DFT results

crystal  symmetry  method  remark  result  measured
Fe4Ba2AsP3  #38  DFT (r2SCAN)  -  largest atomic moment 2.66 μB; magnetisation 0.00 T; size of the spin polarisation at Fermi level 0.0 %; lead of parallel spins over the best other order -303 meV per magnetic atom  -
ilmenite AgSbO3  R-3  optB86b-vdW  -  volume 14.0 Å³/atom  AgSbO3 (Fd-3m): volume = 13.44 Å³/atom (298 K, diffraction)
Sr2GaTaO6  R-3  hybrid DFT (HSE06)  -  calculated band gap 5.75 eV  -
UCuCsSe3  #63  r2SCAN+rVV10  -  volume 28.9 Å³/atom  volume = 29.22 Å³/atom (153 K, diffraction)
GaY  #141  DFT (r2SCAN)  -  largest atomic moment 0.09 μB; magnetisation 0.06 T; size of the spin polarisation at Fermi level 46 %; lead of parallel spins over the best other order 16 meV per magnetic atom  -
Fe3TiScSi  #186  DFT (r2SCAN)  -  volume 13.6 Å³/atom  -
BaBr2O6  #43  DFT (r2SCAN)  -  electronic permittivity by r2SCAN 2.78  -
Co2BaKO4  #82  hybrid DFT (HSE06)  -  volume 15.2 Å³/atom  -
RuZr5Sb3  #193  r2SCAN+rVV10  -  magnetic moment 0.00 μB/atom  -
CrLiSe2  #164  derived from spin-polarised G0W0 from HSE06  -  widening of HSE06's gap by G0W0 0.54 eV  -
Cs3NiO6  #2  r2SCAN+U  the magnetic order is undecided  largest atomic moment 0.82 μB; magnetisation 0.16 T; lead of parallel spins over the best other order 0.8 meV per magnetic atom  -
ZrCuRbS3  #63  DD-r2SCANH with spin-orbit coupling  -  calculated band gap 1.69 eV  band gap = 1.44 eV (diffuse reflectance)
FeTlO2  #166  DFT (r2SCAN)  -  magnetic moment 0.00 μB/atom  -
CrGd2O4  #64  r2SCAN+U  -  calculated band gap 2.63 eV  -
Pd3Tm3Ge2Si  #189  DFT-PBE  -  density 9.89 g/cm³; energy above competing phases 21 meV/atom; states at Fermi level 0.56 per eV per atom  -
Nb3CsS6  #189  r2SCAN+rVV10  -  formation energy -1.41 eV/atom  -